First-principles data

compound, symmetry, case, theory, cell volume per atom [Å^3/atom], experiment
TaNb2Te6H3, Cm, -, SevenNet-0+D3(BJ) (machine-learned potential), 19.8, -
Sc2TeSe, P63/mmc, -, SCAN, 22.5, -
orthorhombic GeSi4Sn3, "Pmm2, No. 25", at 2 gigapascals, r²SCAN, 24.8, -
MoCo2B4, Immm, -, PBEsol, 8.0, volume = 8.34 Å³/atom (diffraction)
IrBiSe, P213, -, r²SCAN, 21.3, -
tetragonal calcium copper oxide (CaCuO2), "P4/mmm, No. 123", biaxially strained by -0.8% in the (110) plane, MS-PBEl, 12.0, -
MgSiO3, R32, -, PET-OMAD-S (machine-learned potential), 8.7, MgSiO3 (Pbca): volume = 10.40 Å³/atom (diffraction)
triclinic Be2Br3Cl3Cs2, "P1, No. 1", -, PBEsol, 31.0, -
tetragonal scandium indium aluminum nitride (Sc2InAlN4), "P4mm, No. 99", -, r²SCAN, 11.1, -
CaAlNi4, F-43m, -, r²SCAN, 13.4, -
tetragonal mercury zinc sulfide (Hg3Zn4S7), "I-4m2, No. 119", -, r²SCAN, 22.1, -
rhombohedral C5Mo2Si3, "R3m, No. 160", [0001] axis strained uniaxially by -0.5%, HISS, 11.1, -
cubic Sc-Ag-Cu-Ga compound ScAgCuGa, "F-43m, No. 216", -, r²SCAN, 16.1, -
tetragonal Ca-Ag-Zn compound Ca2AgZn, "P4/mmm, No. 123", -, HSEsol, 24.8, -
rhombohedral lanthanum zinc hafnium oxide (La2ZnHfO6), "R-3, No. 148", -, MACE-MPA-0 (machine-learned potential), 13.5, -
trigonal beryllium mercury zinc selenide (Be2HgZnSe4), "P3m1, No. 156", -, PBEsol, 20.9, -
hexagonal Ti-Rh-Pt-Al compound Ti2RhPtAl2, "P-6m2, No. 187", -, HSE06, 14.8, -
tetragonal copper aluminum selenide (CuAl2Se4), "I-42m, No. 121", -, HSE06, 23.4, -
orthorhombic Al4AsN2Sb, "Pmm2, No. 25", -, LDA, 16.1, -
tetragonal Ca-Cu-Ag compound Ca10CuAg, "I4/mmm, No. 139", biaxially strained by -1.2% in the (110) plane, LDA, 32.7, -
rock-salt CsF, Fm-3m, +1.5% biaxial strain in the (001) plane, vdW-DF2, 28.8, unstrained CsF (Fm-3m): volume = 27.11 Å³/atom (diffraction)
trigonal Al3As2InP2, "P3m1, No. 156", -, PBEsol, 22.8, -
PdB, P4/nmm, -, HSE06, 11.0, -
Ag2SiSe3, Cmc21, -, PET-OMat-S (machine-learned potential), 25.5, -